Calculated properties

Na8TiSn3O12 in No. 5 by MACE-MPA-0 (machine-learned potential) → B_0 81 GPa
zincblende GaBi, (110) surface, slab thickness = 6.7 Å by PBEsol → mean nearest-neighbour distance 2.737 Å, slab thickness between the outermost nuclei 5.013 Å, smallest interatomic separation 2.731 Å
trirutile ZnSb2O6, neutral missing zinc atom (VZn), 36 atoms per supercell by PBEsol (remark: doubtful: the moment doesn't fit the electron count, so bands are partly filled on this k-mesh) → calculated maximum gap around the Fermi energy 0.873 eV, calculated HOMO-LUMO energy gap ΔE_HL 0.000 eV [experiment: undoped ZnSb2O6 (P42/mnm): band gap 3.31 eV (single crystal, 295 K, UV-vis absorption edge)]
Si2GeN4 in No. 11 by HSE06@PBE → calculated bandgap energy 5.2 eV
ordered In0.5Al0.5P0.5Sb0.5 in No. 156, (11-20) surface, slab thickness = 4.3 Å by WC (remark: doubtful: it includes the strain energy of another functional's geometry) → E_surf 0.4 J/m2
ZnTe, (110) surface, slab thickness = 4.4 Å by PBE → ionisation energy 5.4 eV [experiment: ionisation energy 5.76 eV ((110) face)]
Li3Al2GaO6 in C2/m by vdW-DF-C09 → calculated min. direct gap 5.413 eV
NiCu in No. 12, (100) surface, slab thickness = 8.1 Å by revPBE (remark: doubtful: it includes the strain energy of another functional's geometry) → E_surf 1.7 J/m2
monoclinic Ga2O3, (100) surface, slab thickness = 17.9 Å by HSE06@PBE → calculated min. direct gap 3.965 eV [experiment: bulk Ga2O3 (β, C2/m): smallest direct gap 4.9 eV (ARPES)]
Ge6SiC in No. 156, (11-20) surface, slab thickness = 7.6 Å by r2SCAN (remark: doubtful: it includes the strain energy of another functional's geometry) → E_surf 0.9 J/m2
In2GaSe4, neutral Se vacancy (next to 1 Ga) in a sheet, 28-atom cell, from the pure elements by PW91 (remark: doubtful: it includes the strain energy of another functional's geometry) → energy of formation 0.3 eV
ordered W0.75Mo0.25Si2 in No. 65, (010) surface, slab thickness = 11.7 Å by r2SCAN → electronic DOS in a window of about ±0.2 eV centered on the Fermi energy 0.323 states/eV per atom
NbWS4 in No. 187 by PBE+D3(BJ) → a-axis length 3.225 Å, c-axis length 11.99 Å
MoPt in Pmma, (100) surface, 4.5 Å film by WC (remark: doubtful: it includes the strain energy of another functional's geometry) → E_surf 2.5 J/m2
Fe2GeO4 in Fd-3m by CHGNet 0.3.0 (machine-learned potential) → volume per atom 11 Å³/atom [experiment: volume 10.63 Å³/atom (diffraction)]
TaSi2, (0001) thin film, thickness ~9 Å, Al replacing the outermost Si atoms by PBEsol → electronic DOS in a window of about ±0.2 eV centered on the Fermi energy 0.547 states/eV per atom
ordered ZnSe0.6Te0.4 in No. 44 by PET-MAD-S 1.6 (machine-learned potential) → G_VRH 27.42 GPa, Young's modulus E in the Hill approximation 70.36 GPa, Poisson's ratio from the Hill-averaged bulk and shear moduli 0.283, polycrystalline P-wave velocity 4.075 km/s, transverse elastic wave velocity in the polycrystal 2.242 km/s, Debye temperature Θ_D from the average sound velocity 254.7 K
TiNiSi4 in P4/mmm, Pt substituting for Ni, 1 in 4 by r2SCAN → electronic DOS in a window of about ±0.4 eV centered on the Fermi energy 0.305 states/eV per atom
GaP, (110) surface, slab thickness = 5.8 Å by HSE06@PBE → calculated min. direct gap 1.540 eV [experiment: bulk GaP (zincblende, F-43m): smallest direct gap 2.8 eV (Γ15v to Γ1c)]
Na2MnCl4 in Pbam, (010) surface, 17.6 Å film by PBEsol → magnetic moment 0.7 Bohr magnetons per atom
NbW in Cmmm by PW91 → calculated bandgap energy 0.0 eV
ZrVS2Se2 in No. 6 by vdW-DF-C09 → magnetic moment 0.2 Bohr magnetons per atom
TiMoN in No. 119 by PBEsol → formation energy -1.0 eV/atom
AlOF in No. 59, 2D form, 1-layer by PBE+D3(BJ) → electron affinity χ 2.2 eV
hcp Cd in P63/mmc, (10-10) surface, 5.1 Å film by PBE+D3 → electronic DOS in a window of about ±0.4 eV centered on the Fermi energy 0.416 states/eV per atom
tetragonal PbWO4, (001) surface, slab thickness = 8.9 Å by PBEsol → mean nearest-neighbour distance 1.920 Å, slab thickness between the outermost nuclei 7.726 Å, smallest interatomic separation 1.766 Å
SnSi5C6 in No. 156, neutral tin antisite on the silicon site (SnSi) (site 1 of 5), 48 atoms per supercell by PBEsol → mean outward relaxation of the nearest neighbours around the defect 0.174 Å, largest displacement of a host atom 0.228 Å
ScAlO3 in No. 160, titanium dopant on a scandium site (TiSc), on 1 of 7 sublattice sites by PBEsol → net magnetic moment of the simulation cell (spin only) 1 μB, largest atomic spin magnetic moment 0.678 μB
ordered Mg0.5Zn0.5O in No. 59, (010) surface, slab thickness = 8.5 Å by revPBE+D3(BJ) → electron affinity χ 2.7 eV
Nb5TeSeS2 in No. 8 by optB88-vdW → electronic DOS in a window of about ±0.4 eV centered on the Fermi energy 0.546 states/eV per atom
CdSnHg2TeS3 in No. 139 by PBEsol (remark: doubtful: the cell and its end members may not have kept one structure) → mixing energy relative to CdSnHg2Te4 and CdSnHg2S4 in the P4/mmm structure 24.20 meV per atom
HfTaC2 in P4/mmm by r2SCAN → formation energy -1.0 eV/atom